Calculated properties

## Cu$_2$BaO$_2$ [I4$_1$/amd], shear strain of +4.5% between the [100] and [001] directions
r2SCAN results
remark: without LO-TO splitting
maximum zone-center phonon frequency (no LO-TO splitting): 613 cm-1

## NiAs-type CoS [P63/mmc]
HSE06 results
remark: without LO-TO splitting
maximum zone-center phonon frequency (no LO-TO splitting): 326 cm-1

## CoRuVSi$_3$ [R3m]
PBEsol results
remark: without LO-TO splitting
maximum zone-center phonon frequency (no LO-TO splitting): 367 cm-1

## La2Ge2Se [R-3m], +1.5% shear strain between [0001] and [11-20]
PBEsol results
remark: without LO-TO splitting
maximum zone-center phonon frequency (no LO-TO splitting): 203 cm-1

## Ni2AuCu3 [P4/mmm]
r2SCAN results
remark: without LO-TO splitting
maximum zone-center phonon frequency (no LO-TO splitting): 261 cm-1

## Ti$_2$BaNaO$_6$ [P4/mmm]
PBEsol results
remark: without LO-TO splitting
maximum zone-center phonon frequency (no LO-TO splitting): 713 cm-1

## KNa2ZnH5 [Immm], -1.5% biaxial strain in the (001) plane, other dimensions held
r2SCAN results
remark: without LO-TO splitting
maximum zone-center phonon frequency (no LO-TO splitting): 1351 cm-1

## Li2AlInSe4 [I-4]
r2SCAN results
remark: without LO-TO splitting
maximum zone-center phonon frequency (no LO-TO splitting): 362 cm-1

## W$_2$Si$_3$C$_5$ [P3m1]
r2SCAN results
remark: without LO-TO splitting
maximum zone-center phonon frequency (no LO-TO splitting): 810 cm-1

## Ge5SSeTe3 [Cm], +2% biaxial strain in the (001) plane
HSE06 results
remark: without LO-TO splitting
maximum zone-center phonon frequency (no LO-TO splitting): 262 cm-1

## CsRbCaBrI3 [Imm2]
HSE06 results
remark: without LO-TO splitting
maximum zone-center phonon frequency (no LO-TO splitting): 203 cm-1

## TaAg$_3$Se$_2$Te$_2$ [Cmm2]
PET-OMAD-S (machine-learned potential) results
remark: without LO-TO splitting
maximum zone-center phonon frequency (no LO-TO splitting): 251 cm-1

## AlRh$_2$Mg [Fm-3m]
r2SCAN results
remark: without LO-TO splitting
maximum zone-center phonon frequency (no LO-TO splitting): 346 cm-1

## Ba4MgZn3Ge4 [I-42m]
HSE06 results
remark: without LO-TO splitting
maximum zone-center phonon frequency (no LO-TO splitting): 261 cm-1

## ordered Cd$_{0.2}$Zn$_{0.8}$O [R3m]
PET-OMAD-S (machine-learned potential) results
remark: without LO-TO splitting
maximum zone-center phonon frequency (no LO-TO splitting): 576 cm-1

## WC-type molybdenum monophosphide, shear strain of +0.75% between the [11-20] and [1-100] directions
HSE06 results
remark: without LO-TO splitting
maximum zone-center phonon frequency (no LO-TO splitting): 423 cm-1
expt.: unstrained MoP (P-6m2): highest zone-centre phonon = 409 cm⁻¹ (single crystal, Raman at room temperature)

## Ga$_7$Sb$_5$As$_2$ [R3m]
PET-OMAD-S+D3(BJ) (machine-learned potential) results
remark: without LO-TO splitting
maximum zone-center phonon frequency (no LO-TO splitting): 258 cm-1

## L12 Rh$_3$V, uniaxially strained by +0.75% along [111]
HSE06 results
remark: without LO-TO splitting
maximum zone-center phonon frequency (no LO-TO splitting): 251 cm-1

## Au$_2$Sr$_2$GeSi [P4mm]
PBEsol results
remark: without LO-TO splitting
maximum zone-center phonon frequency (no LO-TO splitting): 229 cm-1

## cadmium(II) telluride, shear strain of +1.5% between the [001] and [110] directions
HSE06 results
remark: without LO-TO splitting
maximum zone-center phonon frequency (no LO-TO splitting): 137 cm-1
expt.: unstrained CdTe (F-43m): highest zone-centre phonon = 141 cm⁻¹ (Raman scattering)

## Zn$_2$Cd$_2$Be$_3$Te$_7$ [R3m]
PBEsol results
remark: without LO-TO splitting
maximum zone-center phonon frequency (no LO-TO splitting): 480 cm-1

## ordered Mg$_{0.5}$Zn$_{0.5}$O [I4$_1$/amd]
PBEsol results
remark: without LO-TO splitting
maximum zone-center phonon frequency (no LO-TO splitting): 490 cm-1

## ordered Hg$_{0.25}$Zn$_{0.75}$Te [Amm2]
HSE06 results
remark: without LO-TO splitting
maximum zone-center phonon frequency (no LO-TO splitting): 173 cm-1

## LaSr$_2$AgSe$_4$ [P2/m], fixed NaSr$_2$LaSe$_4$ cell
r2SCAN results
remark: without LO-TO splitting
maximum zone-center phonon frequency (no LO-TO splitting): 170 cm-1